DFT results

[r²SCAN] HfFe2Al10 [Cmcm]: mean Hf Bader volume = 16.2 Å³, mean Fe Bader volume = 30.7 Å³, mean Al Bader volume = 11.3 Å³
[r²SCAN] Cd2Yb [P63/mmc, no. 194]: N(EF) = 0.72 per eV per atom
[r²SCAN] Ga2AgMg2 [C2/m, no. 12]: reflectance (λ = 450 nm) = 73 %, reflectance (λ = 550 nm) = 68 %, reflectance (λ = 633 nm) = 64 %, reflectance (λ = 650 nm) = 64 %
[r²SCAN] Pt3Co [P-6m2, no. 187]: magnetic moment per atom = 0.81 μB/atom; vs experimental value: Co0.25Pt0.75 (Pm-3m): saturation moment per atom 0.61 μB
[r²SCAN+rVV10] C17H18N2O [P-1, no. 2]: volume = 8.7 Å^3/atom
[r²SCAN+rVV10] SnGe2Se3 [P21/m, no. 11]: volume = 25.3 Å^3/atom
[r²SCAN+rVV10] Rb2Pu2TiS6 [C2/m]: site-projected magnetic moment of Pu = 4.64 μB, site-projected magnetic moment of Ti = 0.22 μB
[r²SCAN+rVV10] CsNaThI6 [P-31c]: n(Cs 5p) per atom summed over filled states = 6.0, DOS-weighted average of E − E_VBM over occupied Cs 5p states = -6.98 eV, n(Th 6d) per atom summed over filled states = 2.2, n(Th 5f) per atom summed over filled states = 0.6, DOS-weighted average of E − E_VBM over occupied Th 5f states = -0.57 eV, n(I 5p) per atom summed over filled states = 5.4
[r²SCAN] AgCu2O4 [I41/a]: volume = 10.8 Å^3/atom
[r²SCAN] SrBa2SeO6 [Fm-3m, no. 225]: highest pure quadrupole resonance frequency of oxygen = 2.52 MHz
[r²SCAN] AlNi3La2Si4 [P-4m2, no. 115]: mean net atomic charge of La from Bader analysis = 1.48 e, mean net atomic charge of Ni from Bader analysis = -0.68 e, mean net atomic charge of Al from Bader analysis = 1.75 e, mean net atomic charge of Si from Bader analysis = -0.67 e
[r²SCAN] ordered Mg0.75Cd0.25O [Cmmm, no. 65]: effective mass of electrons along the crystallographic a axis = 0.31 m_e, me* along b = 0.32 m_e, effective electron mass in the c direction = 0.33 m_e
[r²SCAN] Ti5In2Ga [I4/mmm]: mean Ti Bader volume = 14.3 Å³, mean In Bader volume = 23.9 Å³, mean Ga Bader volume = 23.2 Å³
[r²SCAN] SrPaNb2O8 [I-4]: volume = 13.6 Å^3/atom
[r²SCAN] Al3Ga2Ca3 [P63/mmc, no. 194]: nearest-neighbour bond length d(Ga–Al) = 2.67 Å, nearest-neighbour bond length d(Ca–Ga) = 3.01 Å
[r²SCAN] Mn2TaTi2 [Cmcm, no. 63]: N(EF) with SOC = 0.55 per eV per atom, cohesive energy with SOC = 4.74 eV per atom
[r²SCAN] SrRhGa [Pnma]: principal component of the electric field gradient at the gallium site = 3.94 ×10²¹ V/m², quadrupole asymmetry parameter for gallium = 0.91, modulus of the gallium nuclear quadrupole coupling e²Qq/h = 16.3 MHz, highest pure quadrupole resonance frequency of gallium = 9.20 MHz
[r²SCAN] NbLiO3 [P21/c, no. 14]: conduction-band effective mass at 2° from the c axis = 3.8 m_e, me* along b = 11 m_e, electron mass in a direction 2° away from the perpendicular to the b–c plane = 25 m_e
[r²SCAN+rVV10] SnK2P2 [Ibam, no. 72]: DOS-weighted average of E − E_VBM over occupied P 3p states = -1.52 eV
[r²SCAN] ScMgNiRh [F-43m]: absorption cross section per unit volume of a small sphere in water from 400 to 700 nm = 23 μm²/μm³, absorption cross section per unit volume of a small sphere in water from 700 to 1350 nm = 5.3 μm²/μm³
[r²SCAN] Bi2PdMg8 [C2/m, no. 12]: N(EF) with SOC = 0.28 per eV per atom
[r²SCAN] Ag2BaLi4 [P42/mnm, no. 136]: ħω_p = 3.70 eV, vF,rms = 4.62 ×10⁵ m/s, ρ·λ = 18.0 ×10⁻¹⁶ Ω m², minimum plasma frequency = 3.66 eV, maximum plasma frequency = 3.76 eV, ρ × λ (best axis) = 18.0 ×10⁻¹⁶ Ω m²
[r²SCAN] ordered Mg0.625Hg0.375 [P63/mcm, no. 193]: compression modulus = 47 GPa
[r²SCAN] SnNbRh2 [I4/mmm, no. 139]: N(EF) with SOC = 0.58 per eV per atom
[r²SCAN] EuHfB2O6 [R-3, no. 148]: nearest-neighbour bond length d(B–O) = 1.37 Å, nearest-neighbour bond length d(Hf–O) = 2.08 Å, nearest-neighbour bond length d(Eu–O) = 2.56 Å
[r²SCAN+rVV10 shifted to the HSE06 gap] Al2MgTe3Se [P1, no. 1]: 589 nm refractive index along an indicatrix axis inclined at 25° to b = 2.65, refractive index at 589 nm in a direction 3° from the a axis = 2.66, refractive index (589 nm, 56° from c) = 2.69
[r²SCAN] Mn3CoNa3S8 [R-3m, no. 166]: mean Na Bader volume = 9.3 Å³, mean Co Bader volume = 9.3 Å³, mean Mn Bader volume = 9.7 Å³, mean S Bader volume = 26.5 Å³
[HSE06] MoMgEu2O6 [C2/m, no. 12]: calculated Eg = 0.10 eV
[r²SCAN+U+rVV10 shifted to the HSE06 gap] (H3O)Fe(H5O2)F5·2H2O [Pc, no. 7]: absorption threshold for vertical transitions at α = 1 μm⁻¹ = 5.71 eV, calculated absorption onset relative to the band gap = 0.51 eV, absorption threshold for vertical transitions at α = 10 μm⁻¹ = 6.41 eV, 589 nm absorption coefficient due to k-conserving transitions = 0.00 per μm, theoretical maximum power conversion efficiency of a 0.5 μm thick solar cell from direct absorption = 0.0 %
[r²SCAN] InY [Cmcm, no. 63]: ħω_p = 3.21 eV, vF,rms = 4.29 ×10⁵ m/s, ρ·λ = 21.5 ×10⁻¹⁶ Ω m², minimum plasma frequency = 2.59 eV, maximum plasma frequency = 3.65 eV, ρ × λ (best axis) = 16.1 ×10⁻¹⁶ Ω m²
[r²SCAN+rVV10] C13H21ClO4 [P-1, no. 2]: elastic tensor component C44 = 5.5 GPa, elastic tensor component C55 = 6.0 GPa, elastic tensor component C66 = 10.8 GPa, elastic tensor component C14 = -0.9 GPa, elastic tensor component C15 = -2.4 GPa, elastic tensor component C16 = -3.5 GPa
[r²SCAN] Sn4Zn3IrBa2 [P-4m2, no. 115]: mean net atomic charge of Ba from Bader analysis = 1.25 e, mean net atomic charge of Ir from Bader analysis = -1.19 e, mean net atomic charge of Zn from Bader analysis = -0.12 e, mean net atomic charge of Sn from Bader analysis = -0.24 e